Calculated properties

Experiment gives the (110) surface of ZnTe (F-43m) a surface energy of 0.56 J/m² ((110) face, fracture energy, fracture experiments). The (110) surface of zinc-blende ZnTe (slab thickness = 8.7 Å) was studied in DFT-PBE, where its surface formation energy equals 0.23 J/m^2.

Within optB88-vdW, GaSc2AlN4 (space group Pm) (remark: doubtful: it includes the strain energy of another functional's geometry) is found to have an energy relative to the composition-weighted average of GaAl3N4 and GaSc3N4 in their Pm forms of 62.66 meV per atom.

Within revPBE, the (0001) surface of AuAg3 (space group P63/mmc) (slab thickness = 11.8 Å) (remark: doubtful) is found to have a density of electronic states g(E) within roughly 0.2 eV on either side of the Fermi level of 0.369 states/eV per atom.

Ti2ReB2 (space group P4/mbm) was studied in DFT-PBE, where its density of electronic states g(E) within roughly 0.4 eV on either side of the Fermi level equals 0.296 states/eV per atom.

Within PET-OMAD-S+D3(BJ) (machine-learned potential), a two-dimensional (2D) nanosheet of ordered W0.5Mo0.5Se2 (space group C2/m) (thickness 1 layer) is found to have an energy of cleavage of 0.89 J/m^2.

The (110) surface of CsCl-type IrAl (slab thickness = 12.7 Å) was studied in DFT-PBEsol, where its electron work function equals 5.12 eV.

Within DFT-PBEsol, the V_Co⁰ defect (next to 1 Hf, 4 Sb and 3 Ti) in HfTiCo2Sb2 (space group R3m) (24-atom simulation cell) is found to have a theoretical largest energy gap near the Fermi level of 0.856 eV and a theoretical electronic gap between occupied and empty levels of 0.000 eV.

Within r²SCAN+rVV10, W4S4Se3Te (space group Pm) is found to have a formation enthalpy of -0.72 eV/atom.

As measured, AlCu (C2/m) has a density of 5.31 g/cm³ (η). Within DFT (LDA), η2-AlCu (space group C2/m) is found to have a cell parameter a of 11.82 angstrom, a length of lattice vector b of 4.017 angstrom, a unit cell dimension c of 6.767 angstrom, a theoretical density of 5.703 g/cm³, a ⟨d_NN⟩ of 2.418 angstrom and a β (conventional cell) of 124.9 °.

Within HSE06@PBE, AlAsO4 (aluminium arsenate) (space group I-4) is found to have a theoretical E_g of 6.10 eV.

Within SevenNet-0 (machine-learned potential), the (010) surface of TiNbO4 (space group Cmmm) (slab thickness = 6.8 Å) is found to have a surface formation energy of 0.52 J/m^2.

ordered ZnS0.75Se0.25 (space group Amm2) was studied in MACE-MPA-0+D3(BJ) (machine-learned potential), where its formation enthalpy equals -0.82 eV/atom.

Within DFT-PBEsol, InGaAlP3 (space group Cm) is found to have a formation enthalpy of -0.39 eV/atom.

In the lab, GaTe0.5Se0.5 (alloy, monoclinic, C2/m) shows a band gap of 1.8 eV (nanostructure, photoluminescence). Within PBE0@PBE, a two-dimensional (2D) nanosheet of ordered GaTe0.5Se0.5 (space group P3m1) (2L) is found to have a theoretical minimum direct energy gap of 2.239 eV.

AgAlO2 (space group Pna21) was studied in DFT-PBE (remark: doubtful: it includes the strain energy of another functional's geometry), where its formation enthalpy equals -1.82 eV/atom.

Within DFT-PBE, InTe (indium monotelluride) (space group Fm-3m) is found to have a density of electronic states g(E) within roughly 0.4 eV on either side of the Fermi level of 0.423 states/eV per atom.

In the lab, ZrN (Fm-3m) shows a = 4.567 Å (NaCl type) and a density of 7.32 g/cm³ (cubic, 293 K). Within DFT-PBE, rock-salt ZrN (space group Fm-3m) is found to have a cell parameter a of 4.594 angstrom, a theoretical density of 7.208 g/cm³, a ⟨d_NN⟩ of 2.297 angstrom and a mean N–neighbor distance (6 nearest neighbors) of 2.297 angstrom.

Within GFN1-xTB (tight binding), ZrGeSi4N8 (space group Pm) is found to have a G_VRH of 48.79 GPa, a Hill Young's modulus E_H of 129.7 GPa, an ω_max(Γ) of the simulation cell of 996.0 cm⁻¹, an isotropic Poisson ratio (VRH) of 0.329, a longitudinal sound velocity v_l (polycrystalline) of 7.049 km/s and a speed of sound (shear waves, polycrystal) of 3.561 km/s.

The (11-20) surface of L11 CuNi (space group R-3m) (8.7 Å film) was studied in DFT-PBEsol, where its electron work function equals 4.60 eV.

Within DFT-PBE, the (11-20) surface of TiWN2 (space group P-6m2) (4.3 Å film) is found to have an electron work function of 4.02 eV.

Within DFT (r2SCAN), the Pb_Al defect (site 2 of 5) in YAl5N6 (space group P3m1) (1 out of 15) is found to have a theoretical largest energy gap near the Fermi level of 0.888 eV and a theoretical electronic gap between occupied and empty levels of 0.482 eV.

The (11-20) surface of Cu2CdSn (space group P-6m2) (slab thickness = 4.2 Å) was studied in DFT-PBE, where its ⟨d_NN⟩ equals 2.594 angstrom, its separation of the film's two opposite outermost atomic planes equals 2.061 angstrom and its separation of the closest pair of atoms equals 2.501 angstrom.

Within PBE+D3(BJ), the (001) surface of ordered Ge0.5Si0.5O2 (space group P21) (slab thickness = 14.1 Å) is found to have a CBM depth below vacuum of 5.15 eV.

Measurements on bulk Ga2O3 (α (corundum), R-3c) find a smallest direct gap of 5.3 eV. The (0001) surface of corundum-type gallia (slab thickness = 6.7 Å) was studied in DFT (r2SCAN), where its theoretical minimum direct energy gap equals 3.751 eV.